Calculated properties

Ag₅Mg (R32); PBEsol; volume 17 Å³/atom
SrCaPt₂Cd (Imm2); PET-MAD-S 1.6 (machine-learned potential); volume 24 Å³/atom
WSi (P4/nmm); PBEsol; volume 14 Å³/atom
PdPtSn₂S₈ (P1̄), +2.4% biaxial strain in the (100) plane; r2SCAN+D3(BJ); volume 21 Å³/atom
BaPdGe₃ (I4mm), -3% uniaxial strain along [110]; r2SCAN+D3(BJ)-ATM; volume 21 Å³/atom
AuMg₃Zn₂ (Amm2); PBEsol; volume 17 Å³/atom
stannite Cu₂CdGeTe₄; MS1; volume 28 Å³/atom
ordered Ga₀.₄Al₀.₆ (R3̄m); BLYP; volume 19 Å³/atom
ordered ZnS₀.₆Se₀.₄ (Cm); PBEsol; volume 20 Å³/atom
YRhCuSi₂ (I4̄m2); r2SCAN-L; volume 16 Å³/atom
MnNi₃S₄ (P4̄3m); MACE-MPA-0 (machine-learned potential); volume 18 Å³/atom
TaSn₃S₄Se₄ (P3m1); SCAN+rVV10; volume 25 Å³/atom
SiF4 (I-43m); LDA; volume 13 Å³/atom [measured: volume = 15.83 Å³/atom (diffraction)]
In₃TePS (P3m1); SevenNet-l3i5 (machine-learned potential); volume 24 Å³/atom
NbRh (P4/mmm), +1.6% biaxial strain in the (100) plane; SevenNet-l3i5 (machine-learned potential); volume 16 Å³/atom [measured: unstrained NbRh (P4/mmm): volume = 15.38 Å³/atom (diffraction)]
Ge3Si (P3m1), +1% biaxial strain in the (0001) plane; r2SCAN; volume 22 Å³/atom
MoInO₄ (I4₁md); PBEsol; volume 12 Å³/atom
Sc₄SeS₃Cl₄ (Fmm2); rVV10; volume 24 Å³/atom
PH₂F₃ (Cmcm); optPBE-vdW; volume 12 Å³/atom
Fr2Ag3Cl5 (C2/m); r2SCAN; volume 30 Å³/atom
AgInCl3Br (P1); SevenNet-0+D3(BJ) (machine-learned potential); volume 29 Å³/atom
MgCu₂In₂S₅ (Cm); HSE06; volume 22 Å³/atom
LaMg (Cmcm); SG4; volume 30 Å³/atom [measured: LaMg (Pm-3m): volume = 31.17 Å³/atom (diffraction)]
TaTi₅C₃N₃ (P4mm); MS-B86bl; volume 10 Å³/atom
La6Sb3Se2S (C2/m), +3% uniaxial strain along [010]; TM; volume 31 Å³/atom
GaAl3AsSb3 (R3m), +1.5% uniaxial strain along [1-100]; PBEsol; volume 28 Å³/atom
WCo3Al2 (P4/mmm); PBEsol; volume 12 Å³/atom
Sc₂Co₃Ga (R3̄m); r2SCAN+rVV10; volume 14 Å³/atom
L12 Ni3Fe (Pm-3m), -1% uniaxial strain along [110]; HSE06; volume 11 Å³/atom [measured: unstrained Ni3Fe (Pm-3m): volume = 11.14 Å³/atom (diffraction)]
HfTa₃Ga₄Sb₄ (I4mm); PBEsol; volume 19 Å³/atom
Ru₂FePd₅ (I4/mmm); LDA (remark: not the ground state); volume 14 Å³/atom
PtGaSi (F4̄3m); PBEsol; volume 17 Å³/atom